Calculated properties

PBEsol run on TaCrSiC3 (P3m1) finished: mean atomic volume = 11.6 Å³ per atom
PBEsol run on monoclinic SrCaO4 (P2/c) finished: mean atomic volume = 13.6 Å³ per atom
MACE-MPA-0 (machine-learned potential) run on Li2GaBTe4 (I-4) finished: mean atomic volume = 27.3 Å³ per atom
PBEsol run on CaIn2PbI3Br3 (P1) finished: mean atomic volume = 38.7 Å³ per atom
PET-OMat-S (machine-learned potential) run on BiGaSeO6 (P312) finished: mean atomic volume = 12.5 Å³ per atom
r2SCAN run on orthorhombic TaNbBi2 (Pmm2) finished: mean atomic volume = 22.9 Å³ per atom
PBEsol run on vacancy-ordered double perovskite cesium hafnium bromide (Fm-3m), initially in the Fm-3m phase finished: mean atomic volume = 34.8 Å³ per atom
PBEsol+D3(BJ) run on tetragonal Li2AgPS4 (I-42m) finished: mean atomic volume = 18.7 Å³ per atom
r2SCAN+rVV10 run on Sn3TeSe5 (R3), +0.75% biaxial strain in the (0001) plane finished: mean atomic volume = 27.7 Å³ per atom
HISS run on rhombohedral Zr2IrCo3 (R-3m) finished: mean atomic volume = 14.1 Å³ per atom
LDA run on monoclinic TaAu5 (C2/m), at 12 GPa finished: mean atomic volume = 15.9 Å³ per atom
HSE06 run on trigonal Zr3TiBi2P2 (P3m1) finished: mean atomic volume = 20.8 Å³ per atom
r2SCAN run on orthorhombic Y2Ru2Zn (Immm) finished: mean atomic volume = 19.9 Å³ per atom
PBEsol run on hexagonal copper monosulfide (CuS) (P63mc) finished: mean atomic volume = 16.8 Å³ per atom [lab value: CuS (P63/mmc): volume 17.04 Å³/atom (diffraction)]
SevenNet-l3i5 (machine-learned potential) run on orthorhombic Ca3Hf2ZrO9 (Cmmm) finished: mean atomic volume = 14.1 Å³ per atom
optPBE-vdW run on rhombohedral Co2NiGe2 (R3m) finished: mean atomic volume = 12.4 Å³ per atom